Simulation summary

According to HSE06@PBE, cubic perovskite caesium cadmium bromide (Pm-3m) has a computed direct band gap of 2.205 eV. Measurements on CsCdBr3 (P63/mmc) find an optical gap of 4.1 eV (experimental value quoted from earlier work). According to GGA-PBEsol, AlGe2TaO6 (Fm-3m) has an E_f of -2.0 eV per atom. According to optB86b-vdW, La₇Ir₃ (P6₃mc) (remark: doubtful: it includes the strain energy of another functional's geometry) has an E_f of -0.6 eV per atom. According to SevenNet-0 (machine-learned potential), BaInBO₃F₂ (P-62c) has a bulk modulus K of 57 GPa. At the PBE+U level, cubic CaCoO₃ shows a density of states within about 0.2 eV of the Fermi energy of 0.589 states/eV per atom, a spin polarization near the Fermi level of -71.19 % and a maximum site-projected spin moment of 2.188 μ_B. According to PBE+rVV10L, SnHf3Ge4 (P-43m) has an E_f of 0.4 eV per atom. At the GGA-PBE level, InAl₅As₆ (Cm) shows a ρ of 3.959 g/cm³, an average nearest-neighbor distance of 2.491 Å, an a-axis lattice constant of 21.29 Å, a b-axis lattice constant of 4.095 Å, a length of lattice vector c of 6.730 Å and a conventional unit-cell parameter β of 90.03 °. According to PBE+D3(BJ), Mo₂SSe₃ (P-3m1) (biaxially strained by -0.8% in the (0001) plane) has an average volume per atom of 19 A^3/atom. According to vdW-DF-cx, Mg₃Cd₂O₅ (I4/mmm) has a m_h* (harmonic average over directions) of 0.705 m_e. At the r²SCAN level, MgMo₄Al (C2/m) (biaxially strained by +1.2% in the (001) plane) shows a longest center-to-vertex distance in the Mg coordination polyhedron of 3.296 Å and a lattice strain Δd/d_0 of the (001) planes of -1.130 %. According to LDA, Ga₆P₅As (Pmm2) has a computed direct band gap of 1.097 eV. According to LDA, NiCo₅Pd₂ (P3m1) (biaxially strained by -1.5% in the (0001) plane) has a computed band-gap energy of 0.0 eV.